First-principles data

Compound, Space group, System, Theory, Remark, Result, experiment
CdHgSe2, R3m, -, PBE+D3+SOC, -, calculated band gap 0.00 eV, -
Ta-Mo compound TaMo, Cmmm, +1.6% biaxial strain in the (001) plane, PBE, -, lattice constant a 3.285 Å; lattice constant b 4.745 Å; lattice constant c 4.408 Å; density 13.38 g/cm³; mean distance to the nearest neighbour 2.749 Å; shortest distance from Mo to its first shell of neighbours 2.749 Å, -
Si4Ge3C, P-43m, -, LDA+SOC, doubtful, density of states within about 0.2 eV of the Fermi level 0.059 states/eV per atom, -
cadmium zinc selenide CdZnSe2, R3m, -, PET-OMat-S (machine-learned potential), -, elastic constant C44 17.78 GPa; Poisson's ratio (Hill average) 0.316; longitudinal speed of sound in a polycrystal 3.798 km/s; transverse speed of sound in a polycrystal 1.970 km/s; elastic Debye temperature 219.6 K, -
In2SSe2, P-3m1, -2% biaxial strain in the (0001) plane, LDA, -, "energy relative to the unstrained cell 6.932 meV/atom; mean in-plane stress, positive in tension -2.513 GPa", -
hafnium nickel silicide HfNi2Si2, I4/mmm, +2.4% biaxial strain in the (001) plane, PET-OMAD-S (machine-learned potential), -, volume 13.5 Å³/atom, -
hafnium ruthenium nitride Hf4RuN5, I4/mmm, -, PET-MAD-S 1.6 (machine-learned potential), without LO-TO splitting, highest zone-center phonon 635 cm-1, -
wurtzite mercury selenide, P6_3mc, on the lattice of CdSe, LDA, -, lowest optical phonon at the zone centre (negative if imaginary) 24.29 cm⁻¹, -
Ba2ZrTiO6, Fm-3m, at 5 GPa, GW (G0W0 from PBE), -, calculated smallest direct gap 3.779 eV, -
tantalum rhenium silicide TaReSi, Ima2, +1% biaxial strain in the (100) plane, PBEsol, -, "density of states within about 0.4 eV of the Fermi level 0.483 states/eV per atom; energy relative to the unstrained cell 3.042 meV/atom; mean in-plane stress, positive in tension 3.147 GPa", -
CuNa2Ge2O6, P2_1/c, -, SevenNet-0 (machine-learned potential), -, volume 14.9 Å³/atom, -
hafnium tantalum silicide HfTaSi2, P4/mmm, -, PBEsol, without LO-TO splitting, highest zone-center phonon 394 cm-1, -
PbCl2-type stannous chloride, -, -, rev-vdW-DF2, doubtful, electron effective mass 0.90 m_e, -
hafnium tantalum niobium nitride HfTa2Nb2N5, I4mm, -0.75% biaxial strain in the (001) plane, PBE, -, "mean in-plane stress, positive in tension -6.029 GPa", -
BiLi2AsF12, P-1, -, PBE, -, volume 14.2 Å³/atom, -
SnGeO4, Cmmm, -, r2SCAN, -, calculated smallest direct gap 1.769 eV, -
cubic perovskite calcium stannate, -, -, PBEsol, -, formation energy -2.17 eV/atom, -
Rb3CsI2Br2, I4/mmm, -, PBE, doubtful, hole mass (harmonic mean over directions) 1.201 m_e, -
Ru-Ni compound Ru3Ni, Pmmm, +1% biaxial strain in the (001) plane, PBEsol, -, longest distance from Ni to its first shell of neighbours 2.668 Å; strain normal to the (001) plane -0.610 %, -
barium monogermanide, Cmcm, -, AM05, -, volume 32.3 Å³/atom, volume 32.45 Å³/atom (diffraction)
Al2O3, R3m, -, r2SCAN+SOC, -, volume 9.0 Å³/atom, "Al2O3 (R-3c): volume 8.47 Å³/atom (300 K, diffraction)"
palladium monogermanide, P2_13, -, MACE-MPA-0 (machine-learned potential), -, volume 16.0 Å³/atom, PdGe (Pnma): volume 15.75 Å³/atom (diffraction)
Y2GaBN4, P3m1, -, PBEsol, -, lowest optical phonon at the zone centre (negative if imaginary) -341.4 cm⁻¹, -
Co2Al13Cd, Amm2, -, PET-OMat-S (machine-learned potential), doubtful: it relaxed to a cell whose proportions differ from the given one's by over 8%, formation energy -0.01 eV/atom, -